{"compound": "anti-ReO3 copper nitride", "system": "temperature: 300, doping: 20", "method": "r²SCAN's bands with HSE06's correction to the gap (without spin-orbit coupling)", "theoretical band gap of the band structure used (negative for band overlap) [eV]": 0.86}
{"compound": "Sc2(CN2)3", "space_group": "R-3c", "method": "HSE06", "theoretical VBM–CBM gap [eV]": 4.67}
{"compound": "Ba₂Rh₃Ir", "space_group": "R3̄m", "method": "r2SCAN", "maximum local magnetic moment [μB]": 0.39, "volume magnetization μ0M [T]": 0.09, "unsigned degree of spin polarisation at EF [%]": 22, "ferromagnetic stabilization energy relative to the lowest competing magnetic order [meV per magnetic atom]": 5}
{"compound": "LaBiF6", "space_group": "Pm", "method": "a learned potential, harmonic, on a structure that the potential relaxed and DFT didn't", "MLIP-predicted lowest ω_opt(Γ) (< 0 if imaginary) [1/cm]": 50, "MLIP highest zone-center phonon frequency without the non-analytical correction [1/cm]": 464, "MLIP-predicted frequency of the softest cell-doubling mode (negative for an unstable mode) [1/cm]": -35, "wavenumber of the largest imaginary mode from a machine-learned force field (written as negative, 0 if absent) [1/cm]": -35, "maximum phonon frequency (machine-learning potential) [1/cm]": 500}
{"compound": "KAuZn₃", "space_group": "I4mm", "method": "r2SCAN", "magnetization M [μB/atom]": 0.00}
{"compound": "NaCaIBr₂", "space_group": "Cmcm", "method": "r²SCAN+rVV10", "average effective mass of the heavier carrier [mₑ]": 1.02, "⟨m*⟩(heavier carrier)/⟨m*⟩(lighter carrier)": 1.19}
{"compound": "magnesium boron nitride (Mg₃BN₃)", "space_group": "P4/mmm", "method": "r²SCAN+rVV10", "volume [A^3/atom]": 10.6, "measured": "Mg3BN3 (P63/mmc): volume = 12.46 Å³/atom (diffraction)"}
{"compound": "Cs₂MgI₄", "space_group": "I4/mmm", "method": "r²SCAN+rVV10", "crystal density [g/cc]": 4.21, "decomposition energy ΔEd (compound minus competing phases) [meV atom⁻¹]": 26, "cohesion energy [eV per atom]": 2.86}
{"compound": "arsenic trisulfide (As₂S₃)", "space_group": "Pna2₁", "method": "r²SCAN+rVV10", "volume [A^3/atom]": 25.0, "measured": "As2S3 (P21/c): volume = 23.38 Å³/atom (diffraction)"}
{"compound": "Sr₂LaTaO₆", "space_group": "P2₁/c", "method": "HSE06", "theoretical min. direct gap [eV]": 5.50}
{"compound": "Ac₂Al₂I", "space_group": "P6₃/mmc", "method": "r²SCAN+rVV10", "crystal density [g/cc]": 6.56, "decomposition energy ΔEd (compound minus competing phases) [meV atom⁻¹]": -46, "cohesion energy [eV per atom]": 4.20, "electronic density of states at the Fermi level N(EF) [per eV per atom]": 0.34}
{"compound": "Zr₆TcTe₂", "space_group": "P6̄2m", "method": "anisotropic Eliashberg theory in PBEsol", "critical temperature within the anisotropic Migdal–Eliashberg formalism [K]": 6.4}
{"compound": "ordered Ga₀.₇₅Al₀.₂₅Se", "space_group": "P3m1", "system": "start: r²SCAN", "method": "GW (G0W0@r²SCAN)", "theoretical VBM–CBM gap [eV]": 2.24}
{"compound": "La3PdIn5", "space_group": "P-62m", "method": "PBEsol", "ρ(300 K) [μΩ cm]": 65.4}
{"compound": "SrZnSnSe₄", "space_group": "I222", "method": "an optimally tuned hybrid (PBE-based, with a spin-orbit correction)", "theoretical optimally tuned hybrid-functional separation between the lowest direct gap and the fundamental gap [eV]": 0.27}
{"compound": "YAl₃B₂", "space_group": "P6/mmm", "method": "PBEsol", "magnetization M [μB/atom]": 0.00}
{"compound": "Hf₂Zr₂S₃", "space_group": "P3̄m1", "method": "r2SCAN", "magnetization M [μB/atom]": 0.00}
{"compound": "Sc₅Ru₃", "space_group": "P6₃/mcm", "method": "r²SCAN+rVV10", "theoretical VBM–CBM gap [eV]": 0.00}
{"compound": "RbNa(BH₄)₂", "space_group": "R3̄m", "method": "r²SCAN+rVV10", "crystal density [g/cc]": 1.72, "decomposition energy ΔEd (compound minus competing phases) [meV atom⁻¹]": 18, "cohesion energy [eV per atom]": 3.18}
{"compound": "YCu₂Si₂", "space_group": "I4/mmm", "method": "r2SCAN", "crystal density [g/cc]": 5.80, "decomposition energy ΔEd (compound minus competing phases) [meV atom⁻¹]": -100, "cohesion energy [eV per atom]": 4.88, "electronic density of states at the Fermi level N(EF) [per eV per atom]": 0.23}
{"compound": "CuC₄N₃", "space_group": "Ima2", "method": "r²SCAN+D4", "lowest optical phonon frequency ω_opt(Γ) [1/cm]": 62, "max. Gamma-point phonon frequency (incl. LO/TO splitting) [1/cm]": 2295}
{"compound": "NaB₂N₂", "space_group": "P2₁", "method": "r²SCAN+rVV10", "volume [A^3/atom]": 17.0}
{"compound": "germanium diphosphide (GeP₂)", "space_group": "Pmc2₁", "method": "r²SCAN+rVV10", "highest hole effective mass in any crystal direction [mₑ]": 2.15, "VB1–VB2 splitting at the VBM [eV]": 0.23, "minimum energy separation to the next conduction band for states near the CBM [eV]": 0.00, "minimum splitting between the top two valence bands near the VBM [eV]": 0.00, "limited electron density-of-states effective mass [mₑ]": 0.92}
{"compound": "Rb₂LiAlF₆", "space_group": "Fm3̄m", "method": "PBEsol", "formation energy per atom [eV per atom]": -3.19}